Compound	Symmetry	Theory	Result	measured
CsB$_{3}$Se$_{5}$	P2$_{1}$2$_{1}$2$_{1}$, no. 19	HSE	computed least direct gap 2.69 eV	-
KTlGa$_{2}$Te$_{3}$	C2/m, no. 12	r2SCAN+rVV10	computed least direct gap 1.22 eV	-
ScAlBr$_{4}$Cl$_{2}$	C2, no. 5	r2SCAN+rVV10	computed least direct gap 3.36 eV	-
Mg$_{2}$GeTa$_{2}$O$_{9}$	R3c, no. 161	HSE	computed least direct gap 5.20 eV; computed band gap with spin-orbit coupling 4.85 eV; density 7.22 g/cm³; energy above competing phases 103 meV/atom	-
La$_{2}$MnHfO$_{6}$	P2$_{1}$/c, no. 14	r2SCAN+U	computed least direct gap 3.34 eV	-
NaScTi2O6	C2/c	HSE	computed least direct gap 5.74 eV	-
HgZn2Be7Te10	C2	HSE	computed least direct gap 2.69 eV	-
GaTiTaO$_{6}$	P4$_{2}$nm, no. 102	HSE	computed least direct gap 3.56 eV; density 6.84 g/cm³; energy above competing phases 34 meV/atom	-
(NO)(B$_{2}$F$_{7}$)	P1, no. 1	HSE	computed least direct gap 5.02 eV	-
K$_{2}$Ba$_{5}$Sb$_{3}$As	Cmcm, no. 63	HSE	computed least direct gap 1.04 eV; computed band gap with spin-orbit coupling 0.96 eV	-
Pd$_{5}$As$_{2}$Se$_{8}$	C2/c, no. 15	HSE	computed least direct gap 0.69 eV	-
MgNiMnF$_{6}$	P-42$_{1}$m, no. 113	r2SCAN+U	computed least direct gap 3.75 eV	-
CdSiAs2	P-42c	r2SCAN+rVV10	computed least direct gap 0.29 eV	CdSiAs2 (chalcopyrite, I-42d): band gap 1.52 eV (300 K, direct, undoped)
MgRuSe$_{4}$	P2$_{1}$/c, no. 14	HSE	computed least direct gap 1.28 eV	-
Pt3GeO8	P2/m	HSE	computed least direct gap 1.73 eV; computed band gap with spin-orbit coupling 1.78 eV; density 10.55 g/cm³; energy above competing phases 2 meV/atom	-
NbReTe$_{4}$	Pmma, no. 51	r2SCAN+rVV10	computed least direct gap 0.62 eV	-
ordered CdGa$_{0.5}$Al$_{0.5}$SbTe	Pm, no. 6	HSE	computed least direct gap 1.40 eV	-
InPaO$_{4}$	P4/mmm, no. 123	HSE	computed least direct gap 3.99 eV; density 9.25 g/cm³; energy above competing phases 69 meV/atom	-
Sc$_{2}$Al$_{4}$WO$_{12}$	R-3, no. 148	HSE	computed least direct gap 4.61 eV; computed band gap with spin-orbit coupling 4.32 eV	-
Ba$_{2}$LaTaO$_{6}$	P2$_{1}$/c, no. 14	HSE	computed least direct gap 5.21 eV; computed band gap with spin-orbit coupling 5.10 eV; density 7.13 g/cm³; energy above competing phases -14 meV/atom	-
MgMo6O12	R-3	HSE	computed least direct gap 1.63 eV; computed band gap with spin-orbit coupling 1.63 eV	-
Hg4BeTe5	I-4	HSE	computed least direct gap 0.69 eV	-
cubic YOF	F-43m, no. 216	r²SCAN	computed least direct gap 6.36 eV	YOF (R-3m): band gap 7.2 eV (powder)
Ba$_{5}$Sb$_{3}$	P6$_{3}$/mcm, no. 193	HSE	computed least direct gap 0.55 eV	-